{"compound": "Zn₃SnSi₂O₉", "space_group": "C2", "method": "sX-LDA", "calculated E_g [eV]": 3.49}
{"compound": "Zr₂Pd₂AlSb", "space_group": "I4̄2d", "system": "(110) surface plane, 11.0-Å-thick slab", "method": "HISS+SOC", "remark": "doubtful: the gap is so narrow that the bands may be crossed or inverted", "calculated E_g [eV]": 0.11}
{"compound": "GdPtP", "space_group": "P6̄m2", "system": "(112̄0) surface plane, 8.2-Å-thick slab", "method": "HSE06", "calculated E_g [eV]": 0.00}
{"compound": "Cd₃STe₂", "space_group": "P3m1", "system": "(112̄0) surface plane, 11.1-Å-thick slab", "method": "r2SCAN+D3(BJ)-ATM", "calculated E_g [eV]": 1.65}
{"compound": "HfMnAu₄", "space_group": "P4/mmm", "system": "(101) surface plane, 9.6-Å-thick slab", "method": "HSE06", "calculated E_g [eV]": 0.00}
{"compound": "ordered In₀.₂Ga₀.₈P₀.₂As₀.₈", "space_group": "Imm2", "method": "sX-LDA", "calculated E_g [eV]": 0.93}
{"compound": "Cu₄Ni", "space_group": "I4/m", "method": "HSE12s", "calculated E_g [eV]": 0.00, "measured": "Cu0.8Ni0.2 (alloy): band gap = 0 eV (metallic, no gap)"}
{"compound": "TaSiC₂", "space_group": "Cm", "method": "r2SCAN", "calculated E_g [eV]": 0.00}
{"compound": "In₂Te", "space_group": "C2/m", "method": "HSE06", "calculated E_g [eV]": 0.00}
{"compound": "Ca₂CdSbBi", "space_group": "Cmc2₁", "method": "HISS", "calculated E_g [eV]": 0.62}
{"compound": "Hf₂IrSi₂", "space_group": "Immm", "system": "(100) surface plane, 7.5-Å-thick slab", "method": "r2SCAN+SOC", "calculated E_g [eV]": 0.00}
{"compound": "Zr2VCo3", "space_group": "P63/mmc", "system": "(10-10) surface, 13.0 Å film", "method": "r2SCAN", "calculated E_g [eV]": 0.00}
{"compound": "ZrTaSi", "system": "(001) thin film, approximately 7 Å thick, indexed in the unit cell of the ordered structure", "method": "HSE03+SOC", "calculated E_g [eV]": 0.00}
{"compound": "VNbO₄", "space_group": "C2/m", "system": "(001) surface plane, 12.5-Å-thick slab", "method": "HSE06", "calculated E_g [eV]": 2.46}
{"compound": "Au4InSi", "space_group": "P-1", "system": "(100) surface, 8.9 Å film", "method": "r2SCAN", "calculated E_g [eV]": 0.00}
{"compound": "AgInBi", "space_group": "Immm", "system": "(001) surface plane, 5.9-Å-thick slab", "method": "HISS", "calculated E_g [eV]": 0.00}
{"compound": "BeAg₂SnS₄", "space_group": "I4̄2m", "system": "(100) surface plane, 10.5-Å-thick slab", "method": "HSE06", "calculated E_g [eV]": 1.68}
{"compound": "Ti₃MoPt", "space_group": "Cmcm", "system": "(110) surface plane, 8.5-Å-thick slab", "method": "HSE06", "calculated E_g [eV]": 0.00}
{"compound": "orthorhombic perovskite CaIrO₃", "method": "HISS", "calculated E_g [eV]": 0.00, "measured": "CaIrO3 (post-perovskite, Cmcm): band gap = 0.34 eV (resistivity)"}
{"compound": "Ta₈Ni₃Pt", "space_group": "P422", "method": "r2SCAN", "calculated E_g [eV]": 0.00}
{"compound": "V2WSi2", "space_group": "P4/mbm", "method": "HSE06", "calculated E_g [eV]": 0.00}
{"compound": "Cu₂MoWO₇", "space_group": "P1̄", "method": "CAM-B3LYP", "calculated E_g [eV]": 3.89}
{"compound": "Ti₄C₃As", "space_group": "C2/m", "method": "SCAN+rVV10", "calculated E_g [eV]": 0.00}
{"compound": "LaYAg₂O₂", "space_group": "Imma", "method": "HSE06", "calculated E_g [eV]": 0.00}
{"compound": "BaLa2Pt", "space_group": "R-3m", "method": "PBEsol", "calculated E_g [eV]": 0.00}
{"compound": "Hf6MnP2", "space_group": "P-62m", "method": "HSE06", "calculated E_g [eV]": 0.00}
{"compound": "ordered Zn₀.₃₇₅Hg₀.₆₂₅Se₀.₅Te₀.₅", "space_group": "P1", "method": "r2SCAN", "calculated E_g [eV]": 0.17}
{"compound": "Fe₂Co₂Pd", "space_group": "I4/mmm", "method": "optB88-vdW", "calculated E_g [eV]": 0.00}
{"compound": "ScTiIr", "space_group": "Pnma", "system": "(001) surface, 7.7 Å film", "method": "HSE12s", "calculated E_g [eV]": 0.00}
{"compound": "InNbO4", "space_group": "P2/c", "method": "HSE06", "calculated E_g [eV]": 4.87}
{"compound": "Zn₃SSe₂", "space_group": "I4̄m2", "system": "(100) surface plane, 5.9-Å-thick slab", "method": "HISS+SOC", "calculated E_g [eV]": 3.43}
{"compound": "RhCo₂Ni₂Al₅", "space_group": "P4/mmm", "system": "(110) surface plane, 4.0-Å-thick slab", "method": "HSE06", "calculated E_g [eV]": 0.00}